First-principles data

Q: What does PBEsol give for hexagonal AsMgPV (P-6m2) (2/2 superlattice)?
A: The N(E) within ~0.4 eV of E_F is 0.473 states/eV per atom, the spin polarization around the Fermi energy is -12.55 % and the largest local spin magnetic moment μ_spin is 0.743 Bohr magnetons.

Q: What does LDA give for orthorhombic I2SSb2Se (Pmn2_1) (remark: doubtful: it includes the strain energy of another functional's geometry)?
A: The formation energy is -0.53 eV atom⁻¹.

Task: estimate the PBEsol result for tetragonal AgC2Mn6Zn (P4/mmm).
Answer: theoretical energy gap 0.00 eV

Q: What does PET-OMAD-S (machine-learned potential) give for orthorhombic AgAsAuNa (Amm2) (1/1 superlattice)?
A: The maximum zone-centre vibrational frequency of the computational cell is 275.6 cm⁻¹.

Q: What does PBE+D3(BJ) give for an isolated sheet of magnesium iodide (bilayer, parallel stacking, I over I)?
A: The binding energy per unit area between the two layers is 0.140 J/m².

Q: What does r2SCAN give for rhombohedral GeSn (R-3m)?
A: The a is 4.336 angstrom, the unit cell dimension c is 21.48 angstrom, the density is 5.451 g/cc, the mean NN distance is 2.627 angstrom and the mean separation ⟨d⟩ between germanium and its 4 closest neighbors is 2.615 angstrom.

Q: What does TPSS give for trigonal AlAu2O4Pb (P-3m1) (1/1 superlattice) (remark: doubtful: it includes the strain energy of another functional's geometry)?
A: The formation energy is -1.05 eV atom⁻¹.

Task: estimate the r2SCAN result for hexagonal Hf2OS (P-6m2).
Answer: theoretical energy gap 0.00 eV

Q: What does rSCAN give for monoclinic GeNiPtRu2Si3 (Pm) (1/1 superlattice)?
A: The N(E) within ~0.4 eV of E_F is 0.250 states/eV per atom.

Q: What does PBEsol give for tetragonal BaHfO6PbSn (P4mm) (1/1 superlattice)?
A: The formation energy is -2.50 eV atom⁻¹.

Q: What does r2SCAN+rVV10 give for a sheet of MoTe2 (two layers, parallel, Te over Te)?
A: The binding energy per unit area between the two layers is 0.204 J/m².

Q: What does LDA give for Na2GeO3 (Cmc21)?
A: The volume is 13.2 A^3/atom.
In the lab, it shows a volume of 13.83 Å³/atom (diffraction).

Q: What does PBE+D3(BJ) give for an isolated sheet of STaTe (bilayer, one layer rotated by 180°, S directly above Te)?
A: The N(E) within ~0.2 eV of E_F is 0.765 states/eV per atom and the binding energy per unit area between the two layers is 0.424 J/m².

Task: estimate the r2SCAN result for Pb2HfTiN4 (Pmc21) (2 + 2 superlattice).
Answer: hole effective mass (harmonic mean over directions) 0.636 m_0

Task: estimate the rev-vdW-DF2 result for an isolated sheet of germanium carbide (bilayer, 180° twist, C on top of C).
Answer: IP 4.84 eV

Task: estimate the LDA result for orthorhombic Al4CuNiRhRu (Pmm2) (1/1 superlattice).
Answer: theoretical energy gap 0.00 eV

Q: What does PBE give for monoclinic Co2Ge3Ni2Si (Pm) (1/1 superlattice)?
A: The mean separation ⟨d⟩ between nickel and its 10 closest neighbors is 2.577 angstrom and the mean separation ⟨d⟩ between cobalt and its 10 closest neighbors is 2.539 angstrom.

Q: What does PBE give for hexagonal close-packed niobium?
A: The volume is 18.6 A^3/atom.
Experiment gives Nb (Im-3m) a volume of 18.56 Å³/atom (diffraction).

Q: What does PET-OMat-S (machine-learned potential) give for HfNbSi2C4 (P3m1) (1 + 1 superlattice)?
A: The volume is 12.9 A^3/atom.

Q: What does LDA give for a sheet of PtNiSe2 (two layers, parallel, Se over Ni)?
A: The N(E) within ~0.2 eV of E_F is 0.637 states/eV per atom.

Task: estimate the PBE result for orthorhombic AgBi2Cs4Li (Amm2) (2/2 superlattice).
Answer: hole effective mass (harmonic mean over directions) 3.437 m_0

Q: What does r2SCAN+rVV10 give for ScAg2Mg (Fm-3m)?
A: The N(E) within ~0.4 eV of E_F is 0.594 states/eV per atom.

Q: What does rev-vdW-DF2 give for a sheet of ZrS2 (two layers, parallel, S over S)?
A: The IP is 6.54 eV.

Q: What does PBE give for tetragonal BrCl2CsSn (P4/mmm)?
A: The a is 5.606 angstrom, the unit cell dimension c is 5.931 angstrom, the density is 3.585 g/cc, the mean NN distance is 3.068 angstrom and the mean separation ⟨d⟩ between bromine and its 2 closest neighbors is 2.965 angstrom.

Q: What does MACE-MPA-0 (machine-learned potential) give for Cd4SSe2Te (Pmmm)?
A: The bulk modulus is 52 GPa.

Q: What does PBE give for AgCuAl (I4mm)?
A: The a is 3.163 angstrom, the unit cell dimension c is 8.876 angstrom, the density is 7.419 g/cc, the mean NN distance is 2.624 angstrom and the mean separation ⟨d⟩ between silver and its 14 closest neighbors is 2.880 angstrom.

Q: What does PBE give for PdPtGeSi (Pm) (1 + 1 superlattice)?
A: The volume is 16.0 A^3/atom.

Task: estimate the PBE result for monoclinic GeNiRuSi (Pm).
Answer: N(E) within ~0.4 eV of E_F 0.351 states/eV per atom

Q: What does MACE-MPA-0 (machine-learned potential) give for hexagonal bismuth scandate (P6_3/mmc)?
A: The formation energy is -2.47 eV atom⁻¹.

Q: What does r2SCAN give for CdNiS2 (P3m1)?
A: The N(E) within ~0.4 eV of E_F is 0.420 states/eV per atom, the spin polarization around the Fermi energy is -45.76 % and the largest local spin magnetic moment μ_spin is 1.213 Bohr magnetons.

Q: What does SevenNet-l3i5 (machine-learned potential) give for monoclinic zinc metasilicate (C2/m)?
A: The formation energy is -2.06 eV atom⁻¹.
Experiment gives ZnSiO3 (phase not stated) a formation enthalpy of -1260 kJ/mol (298 K).

Q: What does PBEsol give for LiAu3 (P63/mmc)?
A: The density is 15.61 g/cc, the mean NN distance is 2.764 angstrom, the a is 5.570 angstrom, the unit cell dimension c is 4.734 angstrom and the mean separation ⟨d⟩ between gold and its 12 closest neighbors is 2.825 angstrom.